Compound & Symmetry & Case & Method & Calculated band gap [eV] & experimental value \\
\hline
Be3N2 & P63/mmc & - & HSE06 & 4.7 & Be3N2 (Ia-3): band gap 3.8 eV (film, ellipsometry) \\
ZnMg2S2Se & Cmc2_1, no. 36 & - & PBEsol & 2.6 & - \\
CoCl3 & R-3, no. 148 & - & r2SCAN+rVV10 & 1.6 & - \\
HfSSe & C2/m, no. 12 & atomically thin sheet, 1 layer & HISS & 1.8 & - \\
Y3C2 & R-3m & (11-20) surface, 7.2 Å film & r2SCAN & 0.0 & - \\
InFe2Nb(110) slab & Fm-3m, no. 225 & 8.6 Å film & PBEsol+DMFT & 0.0 & - \\
SrB2C2(100) slab & I4/mcm, no. 140 & 10.8 Å film & HISS & 2.0 & - \\
Tl2CuAgCl6 & I4/mmm, no. 139 & - & r2SCAN+SOC & 0.0 & - \\
Na2PtSe2 & Cmc21 & (100) surface, 3.7 Å film & HSE06 & 1.8 & - \\
Ag4TeO5(100) slab & I4/m, no. 87 & 12.4 Å film & PBEsol & 0.0 & - \\
La2Cu3Al & P63/mmc & (10-10) surface, 14.4 Å film & HSE06 & 0.0 & - \\
In4Au3Sb2(010) slab & Immm, no. 71 & 7.0 Å film & HSE06 & 0.0 & - \\
PtCu6 & P-1 & - & PBEsol & 0.0 & - \\
SrMg6AlIn & P4mm & - & HSE12 & 0.0 & - \\
SiTe & P-3m1 & - & r2SCAN+rVV10 & 0.0 & SiTe (amorphous): optical gap 1.24 eV (mobility edge to mobility edge transition, pump-probe reflectivity) \\
BaCaCdAsBi & Cmc21 & (100) surface, 4.6 Å film & SG4 & 0.9 & - \\